[MACE-MPA-0 (machine-learned potential)] AuFeClBr3 (P1) (remark: doubtful: it relaxed to a cell whose proportions differ from the given one's by over 8%): Debye temperature from elastic constants = 66.33 K
[OFR2] tetragonal Bi2O2Se (I4/mmm, #139), +1.5% [100] uniaxial strain: directional harmonic mean hole mass ⟨1/m_h*⟩⁻¹ = 0.515 m_0 [measured: unstrained Bi2O2Se (I4/mmm): hole mass 0.3 m_e (single crystal, transverse, ARPES)]